trigonal ordered Mg0.5Hg0.5Te [P3m1, no. 156]
functional: rev-vdW-DF2
remark: doubtful: it includes the strain energy of another functional's geometry
formation energy from the elements: -0.46 eV atom⁻¹

tetragonal BiGa2Sn2(100) surface [P4/mbm, no. 127], 12.8 Å film
functional: hybrid DFT (HSE06)
remark: doubtful: it includes the strain energy of another functional's geometry
surface energy σ: 0.33 J/m2

hexagonal Laves phase Be2W, substitutional tantalum on the tungsten site, 1 in 12
functional: hybrid DFT (HSE06)
electronic DOS in a window of about ±0.4 eV centered on the Fermi energy: 0.196 states/eV per atom

tetragonal Co4Ga5Rh [P4/mmm, no. 123]
functional: PET-OMat-S (machine-learned potential)
wavenumber of the lowest-lying optical phonon at the Brillouin zone centre (negative if imaginary): 66.03 cm⁻¹

tetragonal GaLu2Ni [P4/mmm, no. 123]
functional: BEEF-vdW
electronic DOS in a window of about ±0.4 eV centered on the Fermi energy: 0.549 states/eV per atom

rhombohedral HgSe2Sn [R3m, no. 160], 2D slab, 1 layer
functional: r2SCAN+D3(BJ)
energy of cleavage: 0.33 J/m2

rhombohedral Pd3Se2 [R32, no. 155]
functional: PET-OMat-S (machine-learned potential)
K0: 90 GPa

tetragonal Al3HfNi12 [P4/mmm, no. 123], substitutional silver on the nickel site (site 3 of 5), 4.17% Ag
functional: DFT-PBEsol
electronic DOS in a window of about ±0.4 eV centered on the Fermi energy: 0.883 states/eV per atom
DOS spin polarization near EF: -13.97 %
net spin magnetisation per cell: 2.468 Bohr magnetons
largest local spin magnetic moment μ_spin: 0.238 Bohr magnetons

Sr2GeO4 [I4/mmm], neutral Sr interstitial, 35-atom cell
functional: PBE0
theoretical electronic gap between occupied and empty levels: 3.247 eV

tetragonal FO3ScSr2 [P4/nmm, no. 129], neutral strontium vacancy (22-fold site), 28-atom cell
functional: hybrid DFT (HSE06)
theoretical widest gap in the density of states around EF: 3.658 eV
theoretical electronic gap between occupied and empty levels: 1.332 eV
net spin magnetisation per cell: 2 Bohr magnetons
largest local spin magnetic moment μ_spin: 0.827 Bohr magnetons
experiment: undoped FO3ScSr2 (K2MgF4-type layered perovskite, I4/mmm): band gap = 5.38 eV (powder, diffuse reflectance spectroscopy)

trigonal MoTe8TiW2 [P3m1, no. 156], substitutional arsenic on the tellurium site (site 8 of 8), 1 in 24
functional: DFT (r2SCAN)
electronic DOS in a window of about ±0.4 eV centered on the Fermi energy: 0.314 states/eV per atom

FeAl [Pm-3m], Cd substituting for Al, 1 in 16
functional: DFT (r2SCAN)
remark: doubtful: the cells may be in different spin or electronic states, so their differences needn't come from the stated change
a-axis lattice constant: 2.899 Å
mean dopant-site bond length (CN = 8): 2.512 Å
relative change in mean atomic volume: 5.196 %

monoclinic InSnSr2 [P21/m, no. 11], substitutional hafnium on the strontium site (next to 4 In and 3 Sn), 1 in 16
functional: DFT-PBEsol
substitution energy E_sub: 1.94 eV

trigonal Cd3Se2Te4Zn3 [P3m1, no. 156], substitutional indium on the zinc site (site 2 of 3), 1 in 9
functional: DFT (r2SCAN)
a-axis lattice constant: 4.402 Å
length of lattice vector c: 21.73 Å
mean dopant-site bond length (CN = 4): 2.886 Å
relative change in mean atomic volume: 2.065 %

alpha-PbCl2-type F2Mn(010) surface, 10.5 Å film
functional: HSEsol
remark: not the ground state
magnetic moment: 1.67 μB per atom

monoclinic AsF6K(010) surface [C2/m, no. 12], 7.7 Å film
functional: DFT-PBEsol
surface energy σ: 0.05 J/m2

monoclinic SSeSr6Te4 [C2/m, no. 12]
functional: DFT (LDA)
remark: doubtful: it includes the strain energy of another functional's geometry
ΔE_mix vs. C2/m Sr6S5Se and C2/m Sr6Te5Se: 22.72 meV/atom

AuBiOS [Cmme], Si substituting for Bi, 1 in 8
functional: DFT (r2SCAN)
substitution energy E_sub: -0.32 eV

orthorhombic Ta2W3 [Fmmm, no. 69]
functional: DFT-PBEsol
electronic DOS in a window of about ±0.4 eV centered on the Fermi energy: 0.554 states/eV per atom

trigonal AlGeO3 [P-31m, no. 162]
functional: r2SCAN+D3(BJ)-ATM
theoretical minimum vertical band gap: 4.183 eV

monoclinic Al3As2BNP [Cm, no. 8]
functional: hybrid DFT (HSE06)
remark: doubtful: it includes the strain energy of another functional's geometry
ΔE_mix vs. Cm Al3BNP3 and Cm Al3BNAs3: -18.99 meV/atom

La3PdGa3Ge2 [P-62m]
functional: OFR2
electronic DOS in a window of about ±0.2 eV centered on the Fermi energy: 0.431 states/eV per atom

hexagonal SSeZr [P63mc, no. 186], substitutional bismuth on the sulfur site, 1 in 8
functional: PET-OMat-S+D3(BJ) (machine-learned potential)
substitution energy E_sub: 3.12 eV

C14 CeOs2(10-10) surface, 4.6 Å film
functional: DFT (r2SCAN)
average distance from each atom to its closest neighbor: 2.690 Å
film thickness (nucleus to nucleus): 3.368 Å
minimum interatomic distance: 2.368 Å